Calculated properties

compound	case	method	calculated least direct gap [eV]	observed
monoclinic germanium monophosphide	geometry optimized at the r²SCAN+rVV10 level	LC-ωPBE	5.56	band gap = 0.9 eV